Calculated properties

Calculations on KNa2VSe4 (I-42m, no. 121) with DFT-PBEsol (remark: doubtful) yield a one-third of the trace of the high-frequency dielectric tensor of 5.708 and an orientationally averaged refractive index in the long-wavelength limit of 2.389. With DFT-PBEsol, we obtain for CsBe4P3 (P4/mmm, no. 123) (uniaxially strained by -1% along [100]) (remark: doubtful) a one-third of the trace of the high-frequency dielectric tensor of 8.707 and an orientationally averaged refractive index in the long-wavelength limit of 2.951. Calculations on Mg2GeO4 (Cmc2_1, no. 36) with r²SCAN+D3(BJ) yield a one-third of the trace of the high-frequency dielectric tensor of 3.392 and an orientationally averaged refractive index in the long-wavelength limit of 1.842. Experimentally, Mg2GeO4 (Fd-3m) has a refractive index of 1.769 (powder, at 589 nm, grain immersion in white light). Calculations on CdZnGeSe4 (I-4, no. 82) (uniaxially strained by +2.4% along [100]) with DFT-PBEsol (remark: doubtful) yield a one-third of the trace of the high-frequency dielectric tensor of 8.703 and an orientationally averaged refractive index in the long-wavelength limit of 2.950.